Experiment gives UGeO4 (I41/a) a volume of 12.09 Å³/atom (diffraction). With r2SCAN+U, we obtain for UGeO4 (space group I41/a) a volume of 12.2 Å³ per atom.
With DFT (r2SCAN), we obtain for TiPdCuIn (space group F-43m, #216) a single-crystal elastic constant C11 of 161 GPa, a single-crystal elastic constant C12 of 140 GPa and a single-crystal elastic constant C44 of 79.1 GPa.
Calculations on CaCrRhP2 (space group I-4m2, #119) with DFT (r2SCAN) yield a mean Bader atomic volume of calcium of 12.5 Å3, a mean Bader atomic volume of chromium of 11.4 Å3, a mean Bader atomic volume of rhodium of 18.1 Å3 and a mean Bader atomic volume of phosphorus of 18.7 Å3.
Calculations on BaMgZnAl2 (space group Imm2, #44) with DFT (r2SCAN) yield an average Bader charge of Ba of 1.16 e, an average Bader charge of Mg of 1.36 e, an average Bader charge of Zn of -1.29 e and an average Bader charge of Al of -0.61 e.
Calculations on BaCaMnF7 (space group P21/c, #14) with r2SCAN+U yield a shortest Mn–F distance of 1.83 Å, a shortest Ca–F distance of 2.20 Å and a shortest Ba–F distance of 2.59 Å.
With DFT (r2SCAN), we obtain for InGaSeS2 (space group Cmc21, #36) a r2SCAN gap without SOC of 1.95 eV.
With DFT (r2SCAN), we obtain for Ag2As3 (space group C2/m, #12) an average Bader charge of Ag of 0.12 e and an average Bader charge of As of -0.08 e.
With r2SCAN+U+rVV10 shifted to the HSE06 gap, we obtain for CsPbCrCl6 (space group P312, #149) a RI at 589 nm (polarization ⊥ c) of 1.84 and a refractive index n in the crystallographic c direction at λ = 589 nm of 1.77.
With r2SCAN+U shifted to the HSE06 gap, we obtain for CaMoO3 (space group P21/c, #14) a static refractive index n(0) of 2.49, an ion-clamped dielectric constant of 6.19, an optical birefringence (λ → ∞) of 0.359, a birefringence value (Δn) at λ = 589 nm of 0.580, an energy at which direct absorption first reaches 1 per micrometre of 1.64 eV and a calculated absorption onset relative to the band gap of 0.26 eV.
With r2SCAN+rVV10, we obtain for Li3(NH3)12AsSe4 (space group I-43m, #217) a band gap pressure coefficient of 114 meV/GPa, a calculated V(dE_g/dV) of -1.75 eV, a calculated V(∂Eg^dir/∂V) of -1.71 eV and a B of 15.3 GPa.
With r2SCAN+rVV10, we obtain for KRaCl3 (space group R-3) a volume of 37.1 Å³ per atom.
With r2SCAN+rVV10, we obtain for KCuIrBr6 (space group C2, #5) a hole mass mh at 3 degrees from [10−1] of 2.7 m_0, a hole mass along the b-axis of 3.7 m_0 and an effective mass of holes in the [101] direction of 10 m_0.
Calculations on Tl3La2NdTe6 (space group C2/m) with r2SCAN+rVV10 yield a shortest Nd–Te distance of 3.18 Å, a shortest La–Te distance of 3.22 Å and a shortest Tl–Te distance of 3.45 Å.
With DFT (r2SCAN), we obtain for Ni17S18 (space group R-3m, #166) a number of 3d electrons per nickel atom in filled states of 8.5, an occupied Ni 3d band centre relative to EF of -2.48 eV, a number of 3p electrons per sulfur atom in filled states of 4.8 and an occupied S 3p band centre relative to EF of -4.03 eV.
Calculations on VFeNi6 (space group P4/mmm, #123) with DFT (r2SCAN) yield a nearest-neighbour Ni–Ni distance of 2.47 Å, a shortest V–Ni distance of 2.47 Å and a shortest Fe–Ni distance of 2.49 Å.
Calculations on SrTa2O6 (space group C2/m, #12) with r2SCAN shifted to the HSE06 gap yield an energy at which direct absorption first reaches 1 per micrometre of 6.20 eV, a calculated absorption onset relative to the band gap of 0.39 eV, an energy at which direct absorption first reaches 10 per micrometre of 6.60 eV, a coefficient of direct absorption for 589 nm light of 0.00 per μm and an ideal solar cell efficiency for a 0.5 μm thick absorber with direct absorption only of 0.0 %.
Calculations on BaPdGe2 (space group R-3m, #166) with DFT (r2SCAN) yield an orbital-resolved DOS at EF for Ba 5d (eV⁻¹ per Ba atom) of 0.53, an orbital-resolved DOS at EF for Pd 4d (eV⁻¹ per Pd atom) of 0.11, an orbital-resolved DOS at EF for Ge 4s (eV⁻¹ per Ge atom) of 0.020 and an orbital-resolved DOS at EF for Ge 4p (eV⁻¹ per Ge atom) of 0.30.
With DFT (r2SCAN), we obtain for Sc4PdIn3 (space group P4/mmm, #123) a K0 of 78 GPa.
Calculations on SrZn2Ga2 (space group I4/mmm) with DFT (r2SCAN) yield a nearest-neighbour Ga–Ga distance of 2.55 Å, a shortest Zn–Ga distance of 2.58 Å and a shortest Sr–Ga distance of 3.32 Å.
Calculations on Rb3CeEr2S6 (space group C2/m, #12) with r2SCAN+rVV10 shifted to the HSE06 gap yield a refractive index along c* at a wavelength of 589 nm of 1.99, a principal refractive index at 589 nm (34° from a) of 2.07 and a refractive index at 589 nm for light polarized at 34° to b of 2.07.
Calculations on Li2PtBr6 (space group P-31m, #162) with r2SCAN+rVV10 yield a volume of 25.5 Å³ per atom.
With DFT (r2SCAN), we obtain for Hf3Rh5 (space group Cmmm, #65) an ε2^inter(3 eV) of 19 and an ε2^inter(5 eV) of 15.
Calculations on Tl3CeBi2S6 (space group C2/m) with r2SCAN+rVV10 yield a magnetic moment of 0.08 Bohr magnetons per atom.
With DFT (r2SCAN), we obtain for BiOs2O6 (space group C2/c) an average Bader charge of Bi of 1.99 e, an average Bader charge of Os of 2.16 e and an average Bader charge of O of -1.05 e.